Computed values

1. ordered BaZr0.5Ti0.5O3 (Amm2, orthorhombic), +3% biaxial strain in the (001) plane, other dimensions held: PBE harmonic mean of the directional hole effective masses 1.345 m_e
2. HfTiN2 (Pmmn), at 1.5 GPa: PBE a 3.056 Å, unit-cell edge length b 5.293 Å, unit cell dimension c 5.257 Å, mass density 9.934 g/cm3, average distance from each atom to its closest neighbor 2.180 Å, shortest Hf–neighbor distance in the first coordination shell 2.223 Å
3. PbRuAs2 (R3m, rhombohedral), at 4 GPa: PBE atomic volume 25.3 Å³ per atom
4. TiSiO4 (I-4), +1% biaxial strain in the (110) plane, other dimensions held: PBE (remark: doubtful: differences from other cells or methods may come from unequal k-meshes, smearings or other settings) electron effective mass 4.09 m_e
5. BaSrZrSnO6 (P42/mmc, tetragonal): PBEsol ΔH_f -2.88 eV per atom
6. calcite-type CdCO3: MS2 harmonic mean of the directional hole effective masses 1.636 m_e
7. SbGaS2Te (Imm2, orthorhombic): WC calculated bandgap energy 0.00 eV
8. wurtzite InN (P63mc), +2.25% shear strain between [11-20] and [0001]: PBE softest optical mode frequency at q = 0 (negative if unstable) 83.87 cm⁻¹
9. NaSnFBr2 (P4/mmm, tetragonal): PBE atomic volume 32.0 Å³ per atom
10. GeHf2O6 (C2, monoclinic): MACE-MPA-0+D3(BJ) (machine-learned potential) G_VRH 10.11 GPa, Hill-averaged Young's modulus 24.78 GPa, Poisson's ratio (Voigt–Reuss–Hill average) 0.226, aggregate compressional wave velocity V_P 2.384 km/s, isotropic aggregate V_S 1.419 km/s, Debye temperature Θ_D from the average sound velocity 174.3 K
11. wurtzite GaBi: PBE (remark: doubtful) electronic DOS in a window of about ±0.2 eV centered on the Fermi energy 0.060 states/eV per atom
12. In2Al2BN5 (R3m): PBE a 3.204 Å, unit cell dimension c 39.79 Å, mass density 5.133 g/cm3, average distance from each atom to its closest neighbor 1.843 Å, shortest N–neighbor distance in the first coordination shell 1.473 Å, maximum first-shell N–neighbour separation r_max 2.164 Å
13. AgPbF6 (P-1): WC (remark: doubtful: it relaxed to a cell whose proportions differ from the given one's by over 8%) ΔH_f -1.64 eV per atom
14. ordered Hf0.5Zr0.5Se2, atomically thin sheet, +2% biaxial strain in its plane: PBE E_vac − E_CBM 5.02 eV
15. ZrSi2-type HfGe2, +1.5% shear strain between [010] and [001]: SevenNet-0 (machine-learned potential) E(ε) − E(0) 0.379 meV/atom, shear stress 0.450 GPa
16. Cu2InScO4 (P-3m1, trigonal): r²SCAN+D3(BJ) (remark: without LO-TO splitting) top zone-centre optical mode 746 cm⁻¹
17. Rb4CuPBr3 (P-6m2, hexagonal): PBE electronic DOS in a window of about ±0.2 eV centered on the Fermi energy 0.234 states/eV per atom, maximum atom-resolved spin moment 0.025 Bohr magnetons
18. CoCu3 (Cmmm, orthorhombic), +3% uniaxial strain along [100]: PBE electronic DOS in a window of about ±0.2 eV centered on the Fermi energy 0.683 states/eV per atom, average band velocity magnitude at E_F 3.386 10⁵ m/s, degree of spin polarisation around E_F -50.53 %, maximum atom-resolved spin moment 1.347 Bohr magnetons
19. Fe5Co4Ni (P4/mmm, tetragonal), +1% biaxial strain in the (001) plane: PBEsol net magnetization 2.12 μB per atom [expt.: unstrained Fe5Co4Ni (alloy, Im-3m): saturation moment per atom 2.126 μB (300 K, VSM saturation at room temperature)]
20. 4H-ZnS, started as P63mc: PBE (remark: doubtful: it includes the strain energy of another functional's geometry) ΔH_f -0.79 eV per atom [expt.: ZnS (zincblende, F-43m): formation enthalpy -206 kJ/mol (298.15 K)]
21. Al4PSb3 (Pmm2), +2% biaxial strain in the (001) plane, other dimensions held: MACE-MPA-0+D3(BJ) (machine-learned potential) softest optical mode frequency at q = 0 (negative if unstable) 63.09 cm⁻¹
22. HfZrAl3C4 (P-6m2): AM05 (remark: doubtful) electronic DOS in a window of about ±0.4 eV centered on the Fermi energy 0.105 states/eV per atom
23. La4P2O3 (P-6m2, hexagonal): PBEsol ΔH_f -2.40 eV per atom
24. ZrW2MoSe8 (P-6m2, hexagonal): PBE electronic DOS in a window of about ±0.4 eV centered on the Fermi energy 0.188 states/eV per atom